Calculated properties

## Hf2TiMnAl3 (P6mm, no. 183), +2% axial strain in the [11-20] direction
HSE06 results
remark: doubtful
density of states within about 0.2 eV of the Fermi energy: 0.268 states/eV per atom
spin polarization near the Fermi level: 43.34 %
maximum local spin moment: 3.873 μ_B

## Hf3Zn2In (P4/mmm), +0.5% uniaxial strain along [001]
WC results
density of states within about 0.2 eV of the Fermi energy: 0.754 states/eV per atom

## Hf3VP4 (P3m1, no. 156), lattice parameters set to Hf3TiP4 values
r2SCAN results
density of states within about 0.2 eV of the Fermi energy: 0.459 states/eV per atom
spin polarization near the Fermi level: 43.12 %
maximum local spin moment: 1.754 μ_B

## Mg2Zr3Cu (P4/mmm, no. 123)
r2SCAN+SOC results
density of states within about 0.2 eV of the Fermi energy: 1.056 states/eV per atom

## L10 PdCu
PBEsol results
density of states within about 0.2 eV of the Fermi energy: 0.984 states/eV per atom
Fermi velocity averaged over the Fermi surface: 3.056 10⁵ m/s

## Ru2O2IBr3 (P1, no. 1), lattice parameters set to Nb2O2IBr3 values
rVV10 results
density of states within about 0.2 eV of the Fermi energy: 0.511 states/eV per atom

## SrNiSn2Si (I4mm, no. 107)
MS1 results
density of states within about 0.2 eV of the Fermi energy: 0.303 states/eV per atom

## Y2RuNi (P4/mmm, no. 123)
PBEsol results
density of states within about 0.2 eV of the Fermi energy: 0.491 states/eV per atom
G_Hill: 47.50 GPa
VRH Young's modulus: 124.2 GPa
single-crystal elastic constant C11: 200.3 GPa
single-crystal elastic constant C12: 50.01 GPa
single-crystal elastic constant C13: 72.86 GPa

## In3AlSe6 (R3), -0.75% biaxial strain in the (0001) plane
rev-vdW-DF2 results
density of states within about 0.2 eV of the Fermi energy: 0.117 states/eV per atom

## L21 TiCo2Sn
PBEsol results
density of states within about 0.2 eV of the Fermi energy: 0.427 states/eV per atom
Fermi velocity averaged over the Fermi surface: 2.666 10⁵ m/s
spin polarization near the Fermi level: 27.91 %
maximum local spin moment: 1.011 μ_B
measured: ordered moment = 1.03 μB (for Co, Moment per Co)

## TaPb2CGe2 (I-4m2)
r2SCAN results
density of states within about 0.2 eV of the Fermi energy: 0.476 states/eV per atom

## Ti2Rh (I4/mmm, no. 139), -3% strain along the [001] axis, no transverse cell relaxation
r2SCAN results
density of states within about 0.2 eV of the Fermi energy: 0.429 states/eV per atom
Fermi velocity averaged over the Fermi surface: 4.317 10⁵ m/s
E(ε) − E(0): 11.54 meV atom⁻¹
applied uniaxial stress (σ > 0 for tension): -8.393 GPa